DFT results

formula & space group & system & functional & result & experiment \\
\hline
tungsten sulfoselenide & P3̄m1 & - & r2SCAN+rVV10 & volume per atom 19.4 A^3/atom & - \\
Zn₃Pt₂Gd & P6/mmm & (303̄1)-oriented surface & r²SCAN & vacuum work function 3.87 eV & - \\
ordered Sb₂Te₂.₅S₀.₅ & Cm & (100)-oriented surface & r2SCAN+rVV10 & surface formation energy 0.16 J/m^2 & - \\
BaSb2S4 & P21/c & - & the study of doping limits (r2SCAN+rVV10, against HSE06's band edges) & n-type Fermi-level pinning position below the conduction band edge 0.65 eV; p-type doping limit relative to the valence band maximum 0.14 eV; lower of the n-type and p-type doping limits 0.14 eV & - \\
TiSi₂O₆ & C2/c & - & r2SCAN+rVV10 & formation enthalpy -3.10 eV atom⁻¹ & - \\
Bi₂Ag₂Ca & Cmcm & neutral vacancy on the bismuth sublattice (V_Bi) & r2SCAN+rVV10 & M_tot(with vacancy) − M_tot(pristine) 0.00 μB & - \\
lithium beryllium silicate & Pc & - & G₀W₀@r2SCAN & offset of the lowest direct bandgap above the fundamental bandgap in one-shot GW before excitonic corrections 0.29 eV & - \\
ZnHg₂S₃ & Cmc2₁ & - & r²SCAN & net magnetic moment μ 0.00 μ_B/atom & - \\
ordered V₃Sb₀.₂P₁₂.₈ & C2 & - & r²SCAN & volume per atom 16.8 A^3/atom & - \\
Ta₃Zr₂Ge₄ & P2₁/c & (011)-oriented surface & r²SCAN & surface formation energy 1.90 J/m^2 & - \\
CaYO₄B & Pnma & (210)-oriented surface & r2SCAN+rVV10 & VBM depth below vacuum 5.71 eV & - \\
TiTe₅ & Cmcm & - & r2SCAN+rVV10 & γ (most stable face and termination) 0.15 J/m^2; work function of the most stable termination of the lowest-energy surface 4.52 eV & - \\
NbSe₅ & Cmcm & - & rev-vdW-DF2 & volumetric mass density 5.44 g/cm³; energy relative to competing phases 48 meV/atom; density of states at the Fermi energy 0.28 per eV per atom & - \\
Ti4MoGe3 & I4/mcm & - & r²SCAN & volumetric mass density 6.69 g/cm³; energy relative to competing phases -2 meV/atom; cohesive energy Ec 5.16 eV atom⁻¹; density of states at the Fermi energy 0.50 per eV per atom & - \\
Ti₈GaPb₇O₂₄ & P4mm & - & r²SCAN & net magnetic moment μ 0.00 μ_B/atom & - \\
ScGdS₃ & Pnma & - & r2SCANh & energy gap at the r²SCANh level 2.79 eV; difference between the direct and fundamental band gaps (r2SCANh) 0.05 eV & band gap 2.1 eV (optical band gap) \\